1. hafnium triselenide in No. 11: optB88-vdW V/N 24.4 A^3/atom
2. IrLaAsO in No. 129: r²SCAN+rVV10 V/N 17.9 A^3/atom
3. AlTa2Zr3 in No. 65: PET-MAD-S 1.6 (machine-learned potential) V/N 20.0 A^3/atom
4. Mg2InN in R-3m: SCAN+rVV10 V/N 16.6 A^3/atom
5. GePTe3 in No. 148, -1.5% isotropic strain within the (0001) plane: DFT-LDA V/N 27.1 A^3/atom
6. C2HgN2 in No. 122, at p = 1 GPa: optPBE-vdW V/N 19.7 A^3/atom; vs experiment: C2HgN2 (I-42d) at ambient pressure: volume 20.64 Å³/atom (diffraction)
7. rhombohedral lanthanum aluminate, -3% isotropic strain within the (0001) plane: r²SCAN+D3(BJ)-ATM V/N 10.3 A^3/atom; vs experiment: unstrained LaAlO3 (R-3c): volume 11.05 Å³/atom (diffraction)
8. ordered Ba0.75Sr0.25O in No. 65: r²SCAN+D3(BJ) V/N 20.0 A^3/atom
9. InB3PSb3 in Pmm2: DFT (PBEsol) V/N 20.1 A^3/atom
10. InRuBa2O6 in No. 225: r²SCAN+D3(BJ)-ATM (remark: not the ground state) V/N 13.8 A^3/atom; vs experiment: InRuBa2O6 (P-3m1): volume 14.34 Å³/atom (diffraction)
11. TaHf3N in No. 221: HSE06 hybrid DFT V/N 17.6 A^3/atom
12. MgCaBaTe3 in No. 63, -1.5% isotropic strain within the (100) plane: vdW-DF3-opt2 V/N 33.1 A^3/atom